DFT results

At the HSE06+D3(BJ) level, a neutral Sn vacancy (site 2 of 2) in Sn4PtS10 (P-3m1) (45-atom cell) shows a theoretical widest band gap in the vicinity of the Fermi level of 0.864 eV and a theoretical ε(lowest unoccupied) − ε(highest occupied) of 0.864 eV. At the DSH level, a neutral Hf monovacancy in rhombohedral Li₂HfTeO₆ (R3, rhombohedral) (70-atom cell) (remark: doubtful) shows a theoretical widest band gap in the vicinity of the Fermi level of 2.208 eV. Experiment gives undoped Li2HfTeO6 (R3) a band gap of 3.98 eV (powder). At the HSE06 level, β-CuCNS (R3m) shows a theoretical widest band gap in the vicinity of the Fermi level of 3.557 eV and a theoretical ε(lowest unoccupied) − ε(highest occupied) of 3.557 eV. When CuCNS (R3m) is measured, the optical gap is 3.6 eV (β, p-type, absorption edge at 345 nm, diffuse reflectance). At the PBEsol level, CdZn4Te5 (Cm) shows a theoretical widest band gap in the vicinity of the Fermi level of 1.054 eV and a theoretical ε(lowest unoccupied) − ε(highest occupied) of 1.054 eV. At the HSE06 level, a Sr substitutional on Y (6-fold site) in orthorhombic MgY₂O₄ (Imma, orthorhombic) (1 in 8) shows a theoretical widest band gap in the vicinity of the Fermi level of 3.929 eV, a theoretical ε(lowest unoccupied) − ε(highest occupied) of 0.669 eV, a total spin moment ms of the cell of 1 μ_B and a highest spin moment of any atom of 0.449 μ_B. According to HSE06+D3(BJ), Hf2Zr2SnS10 (P-1) has a theoretical widest band gap in the vicinity of the Fermi level of 1.534 eV and a theoretical ε(lowest unoccupied) − ε(highest occupied) of 1.534 eV. According to r2SCANh, a neutral O monovacancy (next to 2 In, 1 Mg and 1 Zn) in rhombohedral MgZnIn₄O₈ (R3m, rhombohedral) (28-atom cell) (remark: doubtful) has a theoretical widest band gap in the vicinity of the Fermi level of 1.057 eV. According to DD-RSH-CAM, a neutral Al monovacancy (site 4 of 4) in trigonal InGaAl₄As₆ (P3m1, trigonal) (48-atom cell) (remark: doubtful: the moment doesn't fit the electron count, so bands are partly filled on this k-mesh) has a theoretical widest band gap in the vicinity of the Fermi level of 0.546 eV, a theoretical ε(lowest unoccupied) − ε(highest occupied) of 0.000 eV, a total spin moment ms of the cell of 2 μ_B and a highest spin moment of any atom of 0.329 μ_B. At the HSE06 level, a neutral Cd vacancy (site 6 of 6) in Cd6S2SeTe3 (P3m1) (36-atom cell) shows a theoretical widest band gap in the vicinity of the Fermi level of 1.006 eV, a theoretical ε(lowest unoccupied) − ε(highest occupied) of 0.000 eV, a total spin moment ms of the cell of 0.000 μ_B and a highest spin moment of any atom of 0.035 μ_B. At the sX-LDA level, β-MgMoO4 (C2/m) shows a theoretical widest band gap in the vicinity of the Fermi level of 4.914 eV and a theoretical ε(lowest unoccupied) − ε(highest occupied) of 4.914 eV. As measured, MgMoO4 (C2/m) has an optical gap of 4.97 eV (the energy at which the edge's Urbach tails converge, from 100 to 500 K, by optical absorption, on a single crystal). At the HSE06 level, a neutral O monovacancy (site 4 of 8) in triclinic Mg₄CdZn₃O₈ (P1, triclinic) (32-atom cell) shows a theoretical widest band gap in the vicinity of the Fermi level of 2.644 eV and a theoretical ε(lowest unoccupied) − ε(highest occupied) of 2.644 eV. According to DD-r2SCANH, trigonal In₆TeS₃Se₂ (P3m1, trigonal) has a theoretical widest band gap in the vicinity of the Fermi level of 1.177 eV and a theoretical ε(lowest unoccupied) − ε(highest occupied) of 1.177 eV. According to HSE06, Ba2GeAs2 (P21/c) has a theoretical widest band gap in the vicinity of the Fermi level of 0.928 eV and a theoretical ε(lowest unoccupied) − ε(highest occupied) of 0.928 eV. At the r2SCAN level, hexagonal Mg₆La₃Zn₃AsP₈ (P6̄2m, hexagonal) (middle pair) shows a theoretical widest band gap in the vicinity of the Fermi level of 0.825 eV and a theoretical ε(lowest unoccupied) − ε(highest occupied) of 0.825 eV. At the PBEsol level, a H substitutional on O (site 3 of 7) in monoclinic Al₂Ti₂GeO₉ (C2/m, monoclinic) (1 in 18) (remark: doubtful) shows a theoretical widest band gap in the vicinity of the Fermi level of 1.849 eV and a theoretical ε(lowest unoccupied) − ε(highest occupied) of 0.000 eV. According to HSE06, a neutral native O interstitial in orthorhombic MgZn₆O₇ (Imm2, orthorhombic) (28-atom cell) has a theoretical widest band gap in the vicinity of the Fermi level of 2.881 eV and a theoretical ε(lowest unoccupied) − ε(highest occupied) of 2.881 eV. According to PBEsol, a Cu substitutional on Cd (site 3 of 3) in rhombohedral MgCd₅S₆ (R3, rhombohedral) (1 in 20) has a theoretical widest band gap in the vicinity of the Fermi level of 1.214 eV and a theoretical ε(lowest unoccupied) − ε(highest occupied) of 0.000 eV. According to HSE06, Rb substituting for Ba (4-fold site) in LiBa2ReN4 (P21/m) (1 in 8) has a theoretical widest band gap in the vicinity of the Fermi level of 2.266 eV, a theoretical ε(lowest unoccupied) − ε(highest occupied) of 0.000 eV, a total spin moment ms of the cell of 1 μ_B and a highest spin moment of any atom of 0.201 μ_B. According to r2SCAN, a neutral Ga monovacancy (site 3 of 8) in monoclinic Ga₈P₇As (Cm, monoclinic) (32-atom cell) has a theoretical widest band gap in the vicinity of the Fermi level of 1.536 eV and a theoretical ε(lowest unoccupied) − ε(highest occupied) of 0.000 eV. According to B3LYP, BaBe2ZnB2O6F2 (P-3) has a theoretical widest band gap in the vicinity of the Fermi level of 7.583 eV and a theoretical ε(lowest unoccupied) − ε(highest occupied) of 7.583 eV. At the r2SCAN level, neutral S on the Se site (site 6 of 6) in a sheet of Pt₂SSe₃ (36-atom cell) shows a theoretical widest band gap in the vicinity of the Fermi level of 1.632 eV and a theoretical ε(lowest unoccupied) − ε(highest occupied) of 1.632 eV. According to PBEsol, a P substitutional on Se (site 4 of 4) in monoclinic SnGe₃Se₈ (C2, monoclinic) (1 in 24) has a theoretical widest band gap in the vicinity of the Fermi level of 0.611 eV and a theoretical ε(lowest unoccupied) − ε(highest occupied) of 0.242 eV. At the TASK level, a Se substitutional on P (site 5 of 5) in monoclinic Ba₂P₇I (P2₁/m, monoclinic) (1 in 28) (remark: doubtful) shows a theoretical widest band gap in the vicinity of the Fermi level of 1.173 eV. At the r2SCANh level, trigonal Ge₃Si (P3m1, trigonal) shows a theoretical widest band gap in the vicinity of the Fermi level of 0.785 eV and a theoretical ε(lowest unoccupied) − ε(highest occupied) of 0.785 eV.